Q: What does HSE06+D3(BJ) give for 2H-tantalum disulfide?
A: The volume per atom is 18 Å³ per atom.
In experiments on TaS2 (P63/mmc), the volume is 19.18 Å³/atom (diffraction).